{"formula": "CsLiZnSe2", "sg": "#119", "xc": "PBEsol on HSE06 bands + spin-orbit coupling", "remark": "doubtful", "one-third of the trace of the electron mobility tensor at 300 K [cm2/V·s]": 136.3, "mobility of electrons within the basal plane at T = 300 K [cm2/V·s]": 147.4, "electron mobility (∥ c, 300 K) [cm2/V·s]": 114.2}
{"formula": "PdTeSe4", "sg": "C2/m", "xc": "GGA-PBEsol", "remark": "doubtful: it includes the strain energy of another functional's geometry", "E_form [eV per atom]": -0.08}
{"formula": "BaInGa3", "sg": "#119", "case": "(001) in-plane biaxial strain of +2%", "xc": "r2SCAN-L", "average DOS within approximately ±0.2 eV of the Fermi level [states/eV per atom]": 0.287, "strain energy [meV atom⁻¹]": 4.250, "average in-plane normal stress (+ tensile, − compressive) [GPa]": 1.347}
{"formula": "GeSbTe3", "sg": "R-3", "xc": "PET-OMat-S+D3(BJ) (machine-learned potential)", "min. optical phonon freq. at Γ (imag. as negative) [cm^-1]": 35.27}
{"formula": "In4Ga3AlAs8", "sg": "#115", "xc": "PET-OMat-S (machine-learned potential)", "remark": "without LO-TO splitting", "highest-frequency Γ mode without LO–TO splitting [cm^-1]": 343}
{"formula": "InSb", "sg": "#129", "xc": "r2SCAN+rVV10", "V/N [A^3/atom]": 29.0, "measured": "InSb (F-43m): volume 34.12 Å³/atom (diffraction)"}
{"formula": "NbWS3Te", "sg": "#156", "xc": "rVV10", "density [g cm⁻³]": 6.583, "avg. NN distance r_NN [angstrom]": 2.530, "lattice parameter a [angstrom]": 3.392, "c-axis lattice parameter [angstrom]": 12.67, "⟨d_NN⟩ (W site, 3-fold coordination) [angstrom]": 2.448}
{"formula": "Rb2Pd3Se4", "sg": "#69", "case": "constrained to the Cs2Pd3Se4 lattice", "xc": "HSE06 hybrid DFT", "calculated bandgap [eV]": 1.75}
{"formula": "Mg6CdZn", "sg": "#139", "xc": "HSE06 hybrid DFT", "remark": "doubtful: it includes the strain energy of another functional's geometry", "E_form [eV per atom]": -0.01}
{"formula": "Ge7Si", "sg": "#215", "xc": "DFT-LDA", "remark": "doubtful: it includes the strain energy of another functional's geometry", "E_form [eV per atom]": 0.01}
{"formula": "Ca2BiSbO6", "sg": "R-3", "xc": "r2SCAN+D3(BJ)-ATM", "V/N [A^3/atom]": 14.0}
{"formula": "YZnPO", "sg": "#166", "xc": "HISS", "min. optical phonon freq. at Γ (imag. as negative) [cm^-1]": 93.39}
{"formula": "SrCaTi2F10", "sg": "#5", "xc": "r2SCAN meta-GGA", "E_form [eV per atom]": -3.90}
{"formula": "CaH2S2", "sg": "P-3m1", "xc": "PET-OMat-S+D3(BJ) (machine-learned potential)", "E_form [eV per atom]": -1.02}
{"formula": "GaAlO2", "sg": "#166", "xc": "rev-vdW-DF2", "remark": "without LO-TO splitting", "highest-frequency Γ mode without LO–TO splitting [cm^-1]": 692}
{"formula": "IrPtAg2Cu6", "sg": "#6", "xc": "r2SCAN meta-GGA", "average DOS within approximately ±0.4 eV of the Fermi level [states/eV per atom]": 0.402, "highest zone-center phonon frequency of the computed cell [cm^-1]": 249.5}
{"formula": "HfRhP", "sg": "P-62m", "case": "on the lattice of TaRhP", "xc": "GGA-PBEsol", "average DOS within approximately ±0.2 eV of the Fermi level [states/eV per atom]": 0.499}
{"formula": "Ge7C", "sg": "#25", "xc": "HSE06 hybrid DFT", "K_0 [GPa]": 86}
{"formula": "LaRh3Al2", "sg": "#191", "case": "constrained to the LaAg3Al2 lattice", "xc": "r2SCAN meta-GGA", "calculated bandgap [eV]": 0.00}
{"formula": "RhPdCuAl", "sg": "F-43m", "case": "+2% biaxial strain in the (111) plane", "xc": "r2SCAN+D3(BJ)", "calculated bandgap [eV]": 0.00}
{"formula": "SrZn2Si2N", "sg": "#69", "xc": "HSE06 hybrid DFT", "calculated bandgap [eV]": 0.00}
{"formula": "CaLuSe2", "sg": "#166", "xc": "SevenNet-l3i5 (machine-learned potential)", "K_0 [GPa]": 60}
{"formula": "Zn4SeS3F4", "sg": "#1", "xc": "r2SCAN meta-GGA", "static dielectric constant κ": 5.4}
{"formula": "Ti2Pt2GePb", "sg": "#160", "xc": "r2SCAN meta-GGA", "density [g cm⁻³]": 11.07, "avg. NN distance r_NN [angstrom]": 2.578, "lattice parameter a [angstrom]": 4.305, "c-axis lattice parameter [angstrom]": 21.48, "⟨d_NN⟩ (Pb site, 4-fold coordination) [angstrom]": 2.722}